compound & space group & functional & remark & static dielectric constant & observed \\
\hline
Sc2TaNbO8 & C222 & DFT-PBEsol & - & 59.1 & - \\
LuScSi2O7 & C2 & DFT-PBEsol & - & 9.8 & - \\
InGaAl2P3As & Cm & DFT-r2SCAN & - & 11.1 & - \\
MgZnHF3 & Cmcm & DFT-PBEsol & - & 9.1 & - \\
SrPbF4 & R-3m & DFT-PBEsol & - & 15.9 & - \\
LiBaF3 & Pm-3m & DFT-PBE & - & 18.3 & static permittivity 11.71 (cubic) \\
NaCl & - & DFT-PBEsol & - & 6.0 & static permittivity 5.9 (halite, 100 Hz to 10 MHz) \\
Lu2Si4TaNbO16 & P-4m2 & DFT-PBEsol & - & 13.0 & - \\
ordered Si0.5Ge0.5O2 & P1 & DFT-PBEsol & - & 4.0 & - \\
ordered Mg0.25Zn0.75O & P-43m & DFT-PBE & doubtful & 9.1 & - \\
Sc2TiSiO7 & Cm & DFT (LDA) & - & 11.8 & - \\
double perovskite Cs2AgSbCl6 & Fm-3m & DFT-PBE & - & 14.8 & - \\
ordered BeSe0.5S0.5 & P-4m2 & DFT-PBE & - & 7.6 & - \\
MgCdCaO3 & C2/m & DFT-PBEsol & - & 10.7 & - \\
InAl3O6 & R3 & DFT-PBE & - & 12.5 & - \\
MgAl2S4 & Fd-3m & DFT-PBEsol & - & 10.4 & - \\
Al4SbPAs2 & Pm & DFT-PBEsol & doubtful & 12.0 & - \\
K4Ag2AsP & Amm2 & DFT-PBE & doubtful & 12.7 & - \\
K2SeS2 & Cmc21 & DFT-PBEsol & doubtful & 9.5 & - \\
Ag2AlF5 & P4/mmm & DFT-PBEsol & - & 14.7 & - \\
spinel ZnIn2O4 & - & DFT-PBEsol & doubtful & 11.1 & - \\
SnSiO4 & C2221 & DFT-PBEsol & - & 5.5 & - \\
rock salt LiH & - & DFT-PBE & - & 15.0 & static permittivity 12.9 \\
Sr2ZrTiO6 & Fm-3m & DFT-r2SCAN & - & 176.8 & - \\
Sc2InAl2N5 & R-3m & DFT-PBEsol & - & 34.9 & - \\
fluorite CaF2 & - & DFT-PBE & - & 8.7 & static permittivity 6.81 (fluorite) \\
LiNbO3-type ZnSnO3 & R3c & DFT-PBEsol & doubtful & 16.1 & - \\
wurtzite GaP & P63mc & DFT-PBE & doubtful & 12.5 & GaP (zincblende, F-43m): static permittivity 11.1 (300 K) \\
Mg4ZrGeO8 & I-4 & DFT-PBEsol & - & 9.0 & - \\
SnGe2SiO8 & P2 & DFT-PBE & - & 16.0 & - \\
ordered Sn0.75Ge0.25O2 & P2 & DFT-PBEsol & doubtful & 13.9 & - \\
Y2GeSiO7 & Cm & DFT-PBEsol & - & 10.1 & - \\